1. Ge2Bi2Se5, 2D slab, strained +0.5% along both in-plane axes: TPSS VBM depth below vacuum 5.6 eV
2. rhombohedral PdHg2Zn2 (R-3m): HSE06 density of states within about 0.2 eV of the Fermi energy 0.239 states/eV per atom
3. hexagonal LaRu3B2 (P6/mmm): PBEsol ρ 9.656 g/cm³, mean nearest-neighbor separation 2.324 angstrom, a-axis length 5.551 angstrom, c 2.989 angstrom, average nearest-neighbor distance at the 20-coordinate La site 3.152 angstrom [observed: a = 5.605, c = 3.006 Å (diffraction)]
4. PbGa2Se2Te2 (Cccm): SCAN+rVV10 electron band mass 0.24 m₀
5. orthorhombic Y3AlO6 (Cmc2_1), 9 GPa: r²SCAN H − H(R3) -101.8 meV/atom
6. trigonal NaGaW2O8 (P-3m1): PBEsol static relative permittivity 8
7. monoclinic W2Ru2Cu3Ni (Cm): r²SCAN heat of formation 0.2 eV/atom
8. Sr2Cu2SnSe5 (C2/m): PET-OMat-S (machine-learned potential) (remark: without LO-TO splitting) highest phonon wavenumber at q = 0 (without LO–TO splitting) 188 cm-1
9. rhombohedral ordered Mg0.2Cd0.8S0.6Se0.4 (R3m): HSE12 theoretical VBM–CBM gap 2.0 eV
10. orthorhombic In4GaScSb6 (Pmm2): r²SCAN ρ 5.265 g/cm³, mean nearest-neighbor separation 2.780 angstrom, a-axis length 4.586 angstrom, unit-cell edge length b 13.84 angstrom, c 6.486 angstrom, average nearest-neighbor distance at the 4-coordinate Sb site 2.815 angstrom
11. RhPd4Zn5 (P4/mmm): HSE06 (remark: doubtful: it includes the strain energy of another functional's geometry) heat of formation -0.7 eV/atom
12. trigonal Lu2Ge2O5 (P-3m1): LDA volume 14 Å³/atom
13. Ni3GeSi2 (Pmm2): r²SCAN maximum first-shell bond length around nickel 2.695 angstrom
14. GeSi3O8 (P2/m): r²SCAN average nearest-neighbor distance at the 6-coordinate Ge site 1.865 angstrom
15. Rb2TiBrCl5 (I4mm), +0.75% uniaxial strain along [110]: HSE06 volume 30 Å³/atom
16. orthorhombic Pt5Cu (Cmmm), lattice parameters set to Pt5Au values: PBEsol theoretical VBM–CBM gap 0.0 eV